Calculated properties

- Ca2SnGeTe4 (P2/m): DFT (LDA) compression modulus 48 GPa
- MnPt2Ga (No. 225): rSCAN density of electronic states g(E) within roughly 0.2 eV on either side of the Fermi level 0.451 states/eV per atom, Fermi velocity averaged over the Fermi surface 7.480 10⁵ m/s, spin polarisation of the electronic states near the Fermi level -17.85 %, largest local spin magnetic moment μ_spin 4.025 μB
- Ta2Ru2NiCo3 (C2/m): HISS+SOC calculated VBM–CBM gap 0.00 eV
- RbKSe (No. 129): AM05 calculated direct gap Eg,dir 1.917 eV
- ordered In0.4Al0.6As0.6P0.4 (No. 160), at p = 1.5 GPa: DFT-r2SCAN ΔV/V0 -1.958 %
- Y4LaAl5 (No. 123): DFT-PBEsol density of electronic states g(E) within roughly 0.2 eV on either side of the Fermi level 0.362 states/eV per atom, G_VRH 38.02 GPa, modulus of elasticity (Hill average) 95.40 GPa, elastic constant C11 86.42 GPa, elastic constant C12 52.66 GPa, elastic constant C13 54.84 GPa
- CoPt3 (No. 12), biaxially strained by +3.6% in the (001) plane, cell otherwise fixed: DFT-PBEsol total magnetic moment per atom 0.74 μ_B/atom; vs measured: unstrained Co0.25Pt0.75 (Pm-3m): saturation moment per atom = 0.61 μB
- LuAlCl6 (No. 5): optB88-vdW formation energy per atom -2.18 eV/atom
- Ga2Al4N3P3 (No. 8): MN15-L calculated VBM–CBM gap 0.81 eV
- Mg2Zn2Se3Te (C2), on the lattice of Cd2Zn2Se3Te: PBE0 calculated direct gap Eg,dir 3.211 eV
- Mg2Cd4SeTe5 (No. 156): revPBE0 calculated VBM–CBM gap 2.18 eV
- ordered Ta4Al0.5Ga0.5Ge (No. 89), (001) in-plane biaxial strain of +1.2%: DFT (LDA) density of electronic states g(E) within roughly 0.4 eV on either side of the Fermi level 0.625 states/eV per atom